First-principles data

Task: estimate the r2SCAN+rVV10 result for Hf1 I6 K2 in Fm-3m.
Answer: volume 41 Å³ per atom

Q: What does DFT-r2SCAN give for Pt2 Rh6 W1 Zn1 in P2/m?
A: The volume is 14 Å³ per atom.

Task: estimate the DFT-r2SCAN result for As1 Rh1 S1 in Pmn21.
Answer: volume 17 Å³ per atom

Q: What does r2SCAN+rVV10 give for F7 La1 Nb1 in Pmmn?
A: The volume is 14 Å³ per atom.

Q: What does r2SCAN+D4 give for (C2HN3Cl2)(Cl2) in P-1?
A: The volume is 17 Å³ per atom.

Q: What does DFT-PBE give for Co2 Sb1 Sn1 Ti2 in I-42d?
A: The volume is 17 Å³ per atom.

Task: estimate the DFT-r2SCAN result for Fe1 Mn1 Rb1 S3 in Ama2.
Answer: volume 25 Å³ per atom

Task: estimate the r2SCANh result for malayaite (CaSnSiO5).
Answer: volume 12 Å³ per atom
Experimentally, it has a volume of 12.17 Å³/atom (diffraction).

Task: estimate the DFT-r2SCAN result for Sr3Cr2W2O12 in R-3m.
Answer: volume 12 Å³ per atom

Q: What does DFT-r2SCAN give for Al1 Cs2 F4 H1 in P4/mmm?
A: The volume is 21 Å³ per atom.

Task: estimate the DFT-r2SCAN result for Co8 Lu1 Mn2 Y1 in P6/mmm.
Answer: volume 14 Å³ per atom

Q: What does r2SCAN+rVV10 give for Al1 Cu1 I4 in I-4?
A: The volume is 35 Å³ per atom.

Task: estimate the DFT-PBE result for Cr2 Cs1 S5 Sc1 in C2/m.
Answer: volume 21 Å³ per atom

Task: estimate the DFT-r2SCAN result for VO2 in C2/m.
Answer: volume 12 Å³ per atom
As measured, VO2 (P21/c) has a volume of 9.79 Å³/atom (diffraction).

Task: estimate the HSEsol result for Ag1 Hg1 Rb1 Te2 in Cccm.
Answer: volume 32 Å³ per atom

Q: What does rev-vdW-DF2 give for PtSnBr4Cl2 in P1?
A: The volume is 29 Å³ per atom.